Simulation summary

## NbTiC (Cm, No. 8)
HSE06 results
atomic volume: 13.4 Å³/atom

## GeMo2SiSb2 (P-4m2, No. 115)
PBEsol results
atomic volume: 17.5 Å³/atom

## RhTa3 (Fm-3m, No. 225)
vdW-DF-cx results
atomic volume: 16.5 Å³/atom

## L10-ordered MnIr, +2.25% uniaxial strain along [001]
SevenNet-l3i5 (machine-learned potential) results
atomic volume: 13.1 Å³/atom
expt.: unstrained MnIr (P4/mmm): volume = 13.53 Å³/atom (diffraction)